Computed values

1. hexagonal YScCS (P63mc, no. 186): PBEsol single-crystal elastic constant C33 256.1 GPa, single-crystal elastic constant C44 85.31 GPa, Poisson's ratio (Voigt–Reuss–Hill average) 0.222, isotropic aggregate V_P 7.254 km s⁻¹, isotropic aggregate V_S 4.335 km s⁻¹, elastic Debye temperature θ_D 558.7 K
2. orthorhombic Ti5GeSi2 (Fmmm, no. 69): r²SCAN DOS near E_F (about ±0.4 eV) 0.971 states/eV per atom
3. Sc2IrCo (Fm-3m), (110) surface, 8.9 Å film: HSE06 calculated electronic band gap 0.0 eV
4. monoclinic Si11Ge (C2, no. 5): GAM ΔE_f 0.3 eV/atom
5. rhombohedral cesium hexafluoroaurate(V) (CsAuF6) (R-3, no. 148), (11-20) face, 8.0 Å film: HISS calculated direct gap E_g,dir 5.623 eV
6. triclinic Hf4TaSSe9 (P1, no. 1), neutral selenium vacancy (V_Se) (site 5 of 9), 30-atom cell: rVV10 DOS near E_F (about ±0.4 eV) 0.291 states/eV per atom
7. triclinic HPb2PF10 (P-1, no. 2), substitutional oxygen impurity at the fluorine site (O_F) (site 3 of 5), 5% O: HSE06 calculated largest gap near E_F 3.230 eV, calculated gap between the highest occupied and lowest unoccupied levels 3.049 eV, total spin magnetic moment of the cell 1 μB, maximum site-projected spin moment 0.938 μB
8. LaTaGe, (100) film, about 8 Å thick (on the ordered crystal's own axes), with Ce for the outermost La: HISS net magnetization 0.2 μB/atom
9. monoclinic LaPtGeSi (P21/m, no. 11), substitutional arsenic impurity at the germanium site (As_Ge), 1 in 8: HISS DOS near E_F (about ±0.4 eV) 0.259 states/eV per atom
10. tetragonal Fe5CoNi4 (P4/m, no. 83), (101) face, 8.9 Å film: HSE06 (remark: doubtful: it includes the strain energy of another functional's geometry) γ_surf 2.3 J m-2
11. Ag4CuIn (P3m1), (11-20) surface, 4.4 Å film: HSE06 (remark: doubtful) vacuum work function 4.4 eV
12. monoclinic Ge9Si7 (Cm, no. 8), neutral germanium vacancy (V_Ge) (site 3 of 9), 48-atom cell, Si-rich: PBEsol E_form 2.8 eV
13. monoclinic SnGe8Si3 (Pm, no. 6), neutral silicon vacancy (V_Si) (site 3 of 3), 24-atom cell, from the pure elements: PBEsol E_form 2.1 eV
14. orthorhombic TaNb3C2 (Pmn21, no. 31), (100) face, 7.7 Å film: r²SCAN γ_surf 3.3 J m-2
15. monoclinic Zn6S5Te (C2, no. 5): Stillinger-Weber (force field) polycrystalline shear modulus in the Voigt-Reuss-Hill approximation 29.06 GPa, isotropic Young's modulus in the Voigt–Reuss–Hill (VRH) scheme 77.69 GPa, Poisson's ratio (Voigt–Reuss–Hill average) 0.337, isotropic aggregate V_P 5.171 km s⁻¹, isotropic aggregate V_S 2.566 km s⁻¹, elastic Debye temperature θ_D 309.2 K
16. cubic GdCu4In (F-43m, no. 216): HSE06 (remark: doubtful) maximum site-projected spin moment 6.921 μB; vs measured: ordered moment 6.9 μB (for Gd, 2 K, hot-neutron powder diffraction)